Computed values

HSE predicts that Ru3PtNiAl5 in P4mm (+3% shear strain between [001] and [100]) has a computed bandgap energy of 0.00 eV. PBEsol+DMFT gives LaNi2AsN in Cmcm (+4.5% shear strain between [001] and [010]) a computed bandgap energy of 0.00 eV. Experimentally, unstrained LaNi2AsN (Cmcm) has a band gap of 0 eV (metallic, no gap). TPSS predicts that HfTiP in P-62m has a computed bandgap energy of 0.00 eV. LMBJ predicts that ZrAs$_2$O$_6$F$_2$ in P-3m1 (+2.4% [0001] uniaxial strain, lateral dimensions fixed) has a computed bandgap energy of 5.76 eV. HSE06+D3(BJ) predicts that Mo$_3$TiS$_6$Te$_2$ in P3m1 ((0001) biaxial strain, ε = +0.8%) has a computed bandgap energy of 0.00 eV. revTPSS predicts that SrMn2Al9 in P6/mmm has a computed bandgap energy of 0.00 eV. GGA-PBEsol gives orthorhombic Re$_2$U a computed bandgap energy of 0.00 eV. HSE gives BiBa$_5$AsO$_2$ in Cm a computed bandgap energy of 1.67 eV. HSE predicts that Fe$_2$CaSi$_2$ in I4/mmm has a computed bandgap energy of 0.00 eV. DD-r²SCANH predicts that WS$_3$ in Pbcn (at a pressure of 0.5 GPa) (remark: doubtful: the step to a band edge, which was taken from another method's bands, may not hold here) has a computed bandgap energy of 1.27 eV. GW (G₀W₀@HSE06) predicts that ZrMoWO8 in Cm (+1.5% uniaxial strain along [010]) has a computed bandgap energy of 5.04 eV. r²SCAN predicts that ordered Ca$_2$Zn$_{0.5}$Cd$_{0.5}$ in P4/nmm has a computed bandgap energy of 0.00 eV. HSE03 predicts that WY$_2$ in I4/mmm (at a pressure of 2 GPa) has a computed bandgap energy of 0.00 eV. DD-RSH-CAM gives CrAgLiO$_4$ in I-4 (keeping the LiAgMoO$_4$ lattice) a computed bandgap energy of 4.44 eV. B3LYP gives C$_4$H$_5$NO$_4$S in P-1 (+4.5% (001) biaxial strain, out-of-plane dimension fixed) a computed bandgap energy of 5.42 eV. HSE gives RhSmP in I4$_1$md (keeping the LaRhP lattice) a computed bandgap energy of 0.00 eV. HSE gives NbTaSi$_3$C$_5$ in P3m1 (ε_[1-100] = -2%, uniaxial) a computed bandgap energy of 0.00 eV. GW (G₀W₀@HSE06) gives POCl$_3$ in Pmn2$_1$ (at a pressure of 3 GPa) a computed bandgap energy of 8.45 eV. r²SCAN+rVV10 predicts that PtSn$_2$TiS$_8$ in Cm (at a pressure of 1 GPa) has a computed bandgap energy of 0.00 eV. HSEsol predicts that orthorhombic WP$_2$ (+6.75% shear deformation between [001] and [100]) has a computed bandgap energy of 0.00 eV. When unstrained WP2 (Cmc21) is measured, the band gap is 0 eV (a metal, no gap). DD-RSH-CAM predicts that C$_{22}$H$_8$NiO$_6$S$_{12}$ in P2$_1$/c has a computed bandgap energy of 1.14 eV. r²SCAN gives IrW$_5$ in Cmmm a computed bandgap energy of 0.00 eV. GGA-PBEsol predicts that Al$_4$B$_3$P$_3$As$_4$ in R3m has a computed bandgap energy of 0.31 eV. revTPSS predicts that Pt$_2$Zr$_3$Si$_4$ in C2/m ((010) biaxial strain, ε = +0.75%) has a computed bandgap energy of 0.00 eV.